At the GW (G0W0 from PBE) level, trigonal ScGe2SbSe5 (P3m1, #156) shows a theoretical minimum direct band gap of 0.922 eV. At the DFT (PBE) level, trigonal Sn2GeSeTe2 (P3m1, #156) (sheared by +4.5% between the [1-100] and [0001] axes) shows a theoretical minimum direct band gap of 0.293 eV. At the HSE03 level, Pb3SnTi2O9 (P4mm) (-1% biaxial strain in the (001) plane) shows a theoretical minimum direct band gap of 3.445 eV. At the DFT (PBEsol) level, rhombohedral ScInO3 (R3c, #161) ((10-10) in-plane biaxial strain of -0.5%) shows a theoretical minimum direct band gap of 2.873 eV. According to HSE06@PBE, monoclinic InGaN2 (Cm, #8) ((010) in-plane biaxial strain of -1.2%) has a theoretical minimum direct band gap of 1.688 eV. As measured, In0.5Ga0.5N (alloy, wurtzite, P63mc) has a band gap of 1.75 eV (film, 295 K, optical absorption). According to GW (G0W0 from PBE), wurtzite AlAs (P63mc) (-3.6% uniaxial strain along [11-20], other dimensions held) has a theoretical minimum direct band gap of 2.546 eV. In experiments on unstrained AlAs (zincblende, F-43m), the smallest direct gap is 3.02 eV (300 K, earlier measurement quoted from literature). According to PBE0@PBE, B20 RuGe (P213, #198) (remark: doubtful: the step to a band edge, which was taken from another method's bands, may not hold here) has a theoretical minimum direct band gap of 0.865 eV. In experiments on it, the band gap is 0.15 eV (B20 cubic, ceramic, electrical resistivity). According to HSE06@PBE, rhombohedral InAlO3 (R3c, #161) has a theoretical minimum direct band gap of 4.031 eV.